Computed values

Q: What does MS0 give for Ga5AlSb5As in P3m1?
A: The atomic volume is 27.7 Å³ per atom.

Q: What does MACE-MPA-0 (machine-learned potential) give for SrZrO3 in #167?
A: The atomic volume is 14.4 Å³ per atom.
Measurements on SrZrO3 (Pnma) find a volume of 13.79 Å³/atom (diffraction).

Q: What does PET-OMat-S (machine-learned potential) give for SrSc2HfO6 in #164?
A: The atomic volume is 13.8 Å³ per atom.

Q: What does r2SCAN+D3(BJ) give for RbVF3 in Pm-3m?
A: The atomic volume is 14.3 Å³ per atom.
Measurements on it find a volume of 14.63 Å³/atom (diffraction).

Task: estimate the r2SCAN meta-GGA result for 1T-PdSe2 (external pressure of 10 GPa).
Answer: atomic volume 18.0 Å³ per atom
As measured, PdSe2 (Pbca) at ambient pressure has a volume of 21.20 Å³/atom (diffraction).

Q: What does PET-OMAD-S (machine-learned potential) give for InGa3P2As2 in #156 (external pressure of 4 GPa)?
A: The atomic volume is 21.5 Å³ per atom.

Task: estimate the SCAN+rVV10 result for In3N2 in C2/m.
Answer: atomic volume 15.1 Å³ per atom

Task: estimate the PBEsol+U result for cubic TiF3.
Answer: atomic volume 14.9 Å³ per atom
Measurements on TiF3 (R-3c) find a volume of 14.53 Å³/atom (diffraction).